Calculated properties

| compound | space group | system | theory | result |
|---|---|---|---|---|
| Hf1 Nb12 O29 | I-4m2 | pH: 7 | a Pourbaix diagram (r2SCAN, with tabulated energies of ions and oxides) | ΔG_pbx (pH 7, 1.23 V) 0.27 eV atom⁻¹; dissolved plus gaseous atom fraction on an O- and H-free basis (pH = 7, E = 1.23 V) 0.00 %; PBR based on oxygen-containing solid products (pH 7, 1.23 V) 1.0 |
| Ge2 Mg1 O5 | Pnma | temperature: 300 | Boltzmann equation in r2SCAN | direction-averaged lattice contribution to the thermal conductivity at 300 K from Boltzmann transport theory at the r2SCAN level 7.47 W/mK; 300 K lattice thermal conductivity (LTC) in the lowest-κ direction from r2SCAN Boltzmann transport calculations 2.63 W/mK; anisotropy factor κ_lat(max)/κ_lat(min) at T = 300 K from the BTE with the r2SCAN meta-GGA 6.41; average phonon linewidth-to-frequency ratio at 300 K from the Boltzmann transport equation with r2SCAN 1.81 %; relative coherence contribution to the lattice thermal conductivity at 300 K (BTE, r2SCAN) 5.85 % |
| GaAlTeO6 | P-31c | - | HSE06 hybrid DFT | calculated minimum direct energy gap 4.02 eV; calculated SOC-corrected band gap 3.99 eV; mass per unit volume 5.95 g/cm^3; decomposition energy (negative if stable) 90 meV per atom |
| Al1 Cu8 Ni2 | I4/mmm | spin-orbit: if heavy | r2SCAN meta-GGA | phonon-limited resistivity at 300 K along the most conductive direction (r2SCAN, with any spin-orbit correction) 2.67 micro-ohm cm; r2SCAN electrical resistivity anisotropy ratio (max/min, including any SOC correction) 1.04; phonon contribution to the resistivity at 77 K from Ziman's formula with the r2SCAN functional and any spin-orbit coupling (SOC) correction 0.38 micro-ohm cm; r2SCAN phonon-limited temperature coefficient of resistivity α at 300 K with any correction for spin-orbit coupling 0.370 % per K; Drude relaxation time at 300 K (r2SCAN, with any spin-orbit correction) 33.1 fs; plasma frequency (r2SCAN, with any SOC correction) 7.34 eV |